First-principles data

Formula, Space group, System, experiment, Method, Remark, Result
MgHg3Te4, P-43m, Te on Hg's site, -, the study of a defect in DD-RSH-CAM (in r²SCAN+rVV10's lattice), -, EC − ED (DD-RSH-CAM) 0.56 eV; depth of the deepest CTL from the closest band edge (DD-RSH-CAM functional) 0.43 eV
Cu6 Ge1 Zn1, P6̄m2, -, -, DFT (r2SCAN), -, theoretical density 8.91 g cm⁻³; decomposition energy (negative if stable) 10 meV atom⁻¹; cohesive energy 3.62 eV atom⁻¹; total density of states (TDOS) at EF 0.29 per eV per atom
TiTeSe, P21/m, -, -, r²SCAN+D4, -, heat of formation -1.07 eV atom⁻¹
Co1 F48 Na8 Ni8 Tl7, P312, -, -, hybrid DFT (HSE06), -, theoretical density 4.98 g cm⁻³; decomposition energy (negative if stable) 14 meV atom⁻¹
Hf7 O32 Os1 Zr8, P1, -, -, DFT (r2SCAN), the magnetic order is undecided, largest atomic magnetic moment 0.95 μB; spontaneous magnetization 0.04 T; E(lowest non-FM order) − E(FM) 0.0 meV per magnetic atom
Ge2 Hf1 Ru1, Pbam, -, -, DFT-PBEsol, -, theoretical density 11.12 g cm⁻³; decomposition energy (negative if stable) 2 meV atom⁻¹; total density of states (TDOS) at EF 0.41 per eV per atom
Cr5(PO4)4, P-1, -, -, r²SCAN+U+rVV10, the magnetic order is undecided, largest atomic magnetic moment 3.08 μB; spontaneous magnetization 0.16 T; E(lowest non-FM order) − E(FM) -10 meV per magnetic atom
NiP₄O₁₁ (nickel ultraphosphate), P1̄, -, -, r²SCAN+U, the magnetic order is undecided, largest atomic magnetic moment 1.76 μB; spontaneous magnetization 0.12 T; E(lowest non-FM order) − E(FM) 0.0 meV per magnetic atom
Bi5 Na1 Nb4 O18, Cm, -, -, hybrid DFT (HSE06), -, heat of formation -2.04 eV atom⁻¹
Li₂C₂ (lithium carbide), Immm, -, volume = 11.99 Å³/atom (diffraction), hybrid DFT (HSE06), -, V/N 11.6 Å3/atom
ordered AgIn₀.₅Al₀.₅Te₂, I4̄, (211) slab, -, r²SCAN+rVV10, -, E_surf 0.51 J m-2
Mo3 V2 W4, P3̄m1, -, -, DFT (r2SCAN), -, theoretical density 13.68 g cm⁻³; decomposition energy (negative if stable) 17 meV atom⁻¹; cohesive energy 6.54 eV atom⁻¹; total density of states (TDOS) at EF 0.44 per eV per atom
Sc1 Te3, P2₁/m, -, -, r²SCAN+rVV10, -, G 15 GPa; Young's modulus E 39 GPa
Ba2 Mg1 O6 Os1, Fm3̄m, -, -, "r²SCAN, with faces that a learned potential relaxed and DFT didn't", -, E_form of a 5 nm particle from MLFF-relaxed slabs not re-relaxed in DFT -2.334 eV atom⁻¹
Mo1 O2 Sc1, C2/c, -, -, r²SCAN+U+rVV10, -, theoretical density 5.18 g cm⁻³; decomposition energy (negative if stable) 272 meV atom⁻¹
Br5 K2 Nd1, Pnma, -, -, G0W0 from r²SCAN, 4f levels left out, theoretical electronic energy gap Eg in the G0W0 approximation 6.74 eV
IrB₂ (iridium diboride), Pmmn, dilute Nb dopant, -, DFT (r2SCAN), -, E_sol(Nb) -1.47 eV; enthalpy of solution of Nb at saturation 0.97 eV; lattice volume change per dissolved niobium atom 2.0 Å^3
Lu2 Mo4 O15, P2₁/c, point defect Brᵢ, -, "r²SCAN, against HSE06's band edges", -, donor ionisation energy (EC − ED) 2.51 eV; acceptor energy level EA measured from the top of the valence band 2.26 eV; energy separation between the deepest defect level and the nearest band edge 2.26 eV
O13 Sc2 Te5, P1̄, -, -, r²SCAN+rVV10, -, K0 55 GPa
Co4Ga3Ge, P4/mmm, (001) surface, -, "BEEF-vdW, on RPBE's structures", -, adsorption energy ΔE_H calculated with the BEEF-vdW functional 0.21 eV; BEEF-vdW adsorption energy of CO -0.43 eV; ΔE_H* − ΔE_CO* (BEEF-vdW) 0.64 eV
Ba4PtTi3O12, R-3m, -, -, DFT (r2SCAN), -, theoretical density 6.61 g cm⁻³; decomposition energy (negative if stable) 3 meV atom⁻¹; cohesive energy 6.09 eV atom⁻¹
Si4 Y2 Zr3, P4₁2₁2, (100) slab, -, r²SCAN+rVV10, -, E_surf 1.97 J m-2
Ca8 Co7 Cu1 La8 Nb8 O48, P1, -, -, r²SCAN+U, -, theoretical density 5.72 g cm⁻³; decomposition energy (negative if stable) 7 meV atom⁻¹
Cs2SeS, P31m, (10-10) surface, -, DFT (r2SCAN), perhaps lowered by a distortion, E_surf 0.23 J m-2